First-principles data

| crystal | space group | system | functional | result | observed |
|---|---|---|---|---|---|
| double perovskite Ba$_2$NiWO$_6$ | - | - | r2SCAN0 | unit-cell parameter a 8.040 angstrom | a = 8.067 Å (powder XRD) |
| Ni$_3$Sn$_4$ | C2/m, No. 12 | - | B3LYP | elastic stiffness c33 150 GPa; elastic stiffness c44 63.1 GPa; elastic stiffness c66 42.2 GPa | - |
| InSb | - | - | LAK | zone-center TO phonon frequency 167 1/cm | zone-centre TO phonon = 185 cm⁻¹ (zincblende, k = 0) |
| Mo2BC | Cmcm | - | DFT (PBEsol) | G (polycrystalline average) 200 GPa; effective isotropic Young modulus Y 502 GPa; orientation-averaged Poisson's ratio 0.254; elastic stiffness c11 560 GPa; elastic stiffness c12 217 GPa; elastic stiffness c13 235 GPa | Young's modulus = 460 GPa (orthorhombic) |
| RbCuZrS$_3$ | Cmcm, No. 63 | r²SCAN-relaxed geometry | LC-ωPBE | calculated direct band gap 6.13 eV | band gap = 1.44 eV (diffuse reflectance) |
| Na$_3$WO$_4$Cl | P4/nmm, No. 129 | r²SCAN-relaxed geometry | QSGW | calculated direct band gap 9.23 eV | - |
| Ir2S3 | Pbcn | - | DFT (PBE) | volume per atom 16.0 A^3/atom | - |
| UO2 | Fm-3m | - | revPBE+D3 | elastic stiffness c33 377 GPa; elastic stiffness c44 70.6 GPa; elastic stiffness c66 70.6 GPa | C44 = 62 GPa (fluorite, single crystal, 298 K) |
| rock-salt TiC | Fm-3m | - | PBE0 | G (polycrystalline average) 211 GPa; effective isotropic Young modulus Y 505 GPa; orientation-averaged Poisson's ratio 0.198; elastic stiffness c11 561 GPa; elastic stiffness c12 137 GPa; elastic stiffness c13 137 GPa | shear modulus = 188.51 GPa, Young's modulus = 462 GPa (5% porosity), Poisson's ratio = 0.191 (NaCl type, 293 K), C11 = 515 GPa, C12 = 113 GPa |
| calcite-type GaBO3 | R-3c | - | r2SCAN meta-GGA | calculated energy band gap 5.00 eV | - |
| rhombohedral PrAlO$_3$ | - | - | DFT (PBEsol) | formation energy -3.33 eV/atom | - |
| spinel CdFe2O4 | Fd-3m | on the r2SCAN+U structure | G0W0 from HSE06 | calculated direct band gap 4.21 eV | CdFe2O4 (alloy, Fd-3m): smallest direct gap = 2.1 eV (film, 130 nm, optical absorption) |
| double perovskite Ba₂CoWO₆ | - | - | r2SCAN0 | formation energy -2.78 eV/atom | - |
| MgTa2O6 | P42/mnm | - | B3LYP | calculated energy band gap 4.67 eV | band gap = 4.28 eV (absorption edge in optical transmission) |
| Cr3Si-type Nb$_3$Al | - | - | r2SCANh | formation energy -0.25 eV/atom | formation enthalpy = -77 kJ/mol, or -0.2 eV/atom (powder, 298 K, Knudsen effusion vapour pressure) |
| Rh2Si | Pnma | - | vdW-DF-cx | magnetization M 0.00 μB per atom | - |